GaSiIO6 (P312, trigonal) / sX-LDA / calculated smallest direct gap: 2.268 eV
ZnSiSb2 (Pna21, orthorhombic) / HISS / calculated smallest direct gap: 1.273 eV
α-PbO2-type GeO2, -1.5% (001) biaxial strain / DFT-HSE06 / calculated smallest direct gap: 4.251 eV; vs experiment: unstrained GeO2 (rutile, P42/mnm): band gap = 4.68 eV
Al2CaP2 (R-3m, rhombohedral) / N12-SX / calculated smallest direct gap: 2.308 eV / directionally averaged hole effective mass (harmonic mean): 0.242 m_0
In3Al2As5 (R3m), +4.5% uniaxial strain along [0001] / GW (G₀W₀@r2SCAN) / calculated smallest direct gap: 0.632 eV
Y2Se2Te (P-3m1), on the lattice of Y2S2Te / DFT-HSE06 / calculated smallest direct gap: 2.232 eV
SnW2S3Se3 (Cm, monoclinic), -0.8% (001) biaxial strain / r2SCAN+D3(BJ) / calculated smallest direct gap: 0.678 eV
ZnTe (P63mc, hexagonal), at 1 GPa / GW (G₀W₀@r2SCAN) / calculated smallest direct gap: 2.529 eV; vs experiment: ZnTe (cubic, F-43m) at ambient pressure: band gap = 2.26 eV (300 K)
Zn2Cd2MgSe5 (Imm2, orthorhombic) / HISS / calculated smallest direct gap: 2.522 eV
PbCa2Br6 (C2/m, monoclinic), +1.2% (001) biaxial strain / HSE06+D3(BJ) / calculated smallest direct gap: 4.274 eV / energy difference ΔE with respect to the unstrained lattice: 0.976 meV/atom / average in-plane stress (tensile positive): 0.399 GPa
TaLi3O4 (I-42m, tetragonal), lattice fixed to that of Li3VO4 / DFT-HSE06 / calculated smallest direct gap: 7.672 eV; vs experiment: unstrained TaLi3O4 (alloy, Fm-3m): smallest direct gap = 4.95 eV (diffuse reflectance)
Al5InSb6 (C222, orthorhombic) / DFT-PBEsol / calculated smallest direct gap: 1.118 eV
ZrSc2SrO6 (P-3m1, trigonal) / DFT-HSE06 / calculated smallest direct gap: 4.856 eV
CdPbBr2I2 (C2/m, monoclinic), +3.38% shear deformation between [010] and [001] / HISS / calculated smallest direct gap: 4.006 eV
AgCNS (Pnnm, orthorhombic) / DFT-PBEsol / calculated smallest direct gap: 2.136 eV
Sr2Ga2Si2PN5 (P1) / r2SCAN+SOC / calculated smallest direct gap: 2.852 eV
AlAsSiSe (P3m1, trigonal), +2% strain applied along the [11-20] axis / HSE06+D3 / calculated smallest direct gap: 2.172 eV / energy difference ΔE with respect to the unstrained lattice: 3.264 meV/atom / uniaxial tensile stress (negative in compression): 2.117 GPa
AuAsCO (P21/m, monoclinic) / r2SCAN+D3(BJ) / calculated smallest direct gap: 1.393 eV
PbLa2CdO6 (R3, rhombohedral) / LAK / calculated smallest direct gap: 2.142 eV
MoMgSrBaO6 (F-43m, cubic) / DFT (LDA) / calculated smallest direct gap: 2.124 eV
3R-WS2 (R3m, rhombohedral), -1.2% strain applied along the [1-100] axis / HSE06+D3(BJ) / calculated smallest direct gap: 2.443 eV; vs experiment: unstrained WS2 (3R, R3m): smallest direct gap = 2.06 eV (77 K, A exciton transition energy, exciton binding not added)
SnCaSr2Te2Se2 (P2/m, monoclinic), +3.6% shear deformation between [001] and [010] / DFT-r2SCAN / calculated smallest direct gap: 2.020 eV
Cd6MgSe5Te2 (R3m, rhombohedral) / DFT-r2SCAN / calculated smallest direct gap: 0.528 eV
Zn2STe (P3m1, trigonal), -1.2% (11-20) biaxial strain / DFT-PBEsol / calculated smallest direct gap: 0.206 eV